{"compound": "rhombohedral Li2 O6 Sb1 Ta1", "space_group": "R-3, No. 148", "method": "DFT-PBEsol", "cell volume per atom [A^3/atom]": 10.5}
{"compound": "Mn2Fe2Co10NiPd", "space_group": "I4/mmm", "system": "+1% biaxial strain in the (001) plane", "method": "MACE-MPA-0 (machine-learned potential)", "cell volume per atom [A^3/atom]": 11.7}
{"compound": "orthorhombic Al7 Co1", "space_group": "Pmmm, No. 47", "system": "+1.5% biaxial strain in the (001) plane", "method": "SevenNet-l3i5 (machine-learned potential)", "remark": "doubtful: it relaxed to a cell whose proportions differ from the given one's by over 8%", "cell volume per atom [A^3/atom]": 15.1}
{"compound": "AuLi2F3", "space_group": "I4/mmm", "method": "DFT-PBEsol", "remark": "doubtful: it relaxed to a cell whose proportions differ from the given one's by over 8%", "cell volume per atom [A^3/atom]": 12.3}
{"compound": "metallic silver (Ag)", "experimental value": "volume 16.87 Å³/atom (diffraction)", "method": "EAM (force field)", "cell volume per atom [A^3/atom]": 17.1}
{"compound": "monoclinic ordered ScTa0.5Nb0.5O4", "space_group": "P2, No. 3", "system": "-2.4% uniaxial strain along [100]", "method": "DFT (LDA)", "cell volume per atom [A^3/atom]": 11.2}
{"compound": "TiVO4", "space_group": "I-4m2", "method": "DFT-PBE", "cell volume per atom [A^3/atom]": 11.3}
{"compound": "post-perovskite magnesium metagermanate", "experimental value": "MgGeO3 (C2/c): volume 10.88 Å³/atom (293 K, diffraction)", "method": "DFT-PBEsol", "cell volume per atom [A^3/atom]": 9.2}
{"compound": "monoclinic ordered Zr0.5Ti0.5Si0.5Ge0.5", "space_group": "Pm, No. 6", "system": "+0.75% biaxial strain in the (001) plane", "method": "DFT-PBEsol", "cell volume per atom [A^3/atom]": 16.7}
{"compound": "La2CdPb", "space_group": "Amm2", "method": "RPBE", "cell volume per atom [A^3/atom]": 34.6}
{"compound": "monoclinic Ta5 W3", "space_group": "P2/m, No. 10", "method": "DFT-PBE", "cell volume per atom [A^3/atom]": 17.4}
{"compound": "CaCr2F10", "space_group": "C2", "method": "PBE+U", "cell volume per atom [A^3/atom]": 15.6}